DFT results

monoclinic tantalum pentoxide (space group #12) by r2SCAN meta-GGA → volume 12.7 Å³/atom; vs experiment: Ta2O5 (Pmmm): volume = 12.73 Å³/atom (diffraction)
tetragonal ordered Cd₀.₅Zn₀.₅Te (space group #122) by HSE06+D3 → volume 30.3 Å³/atom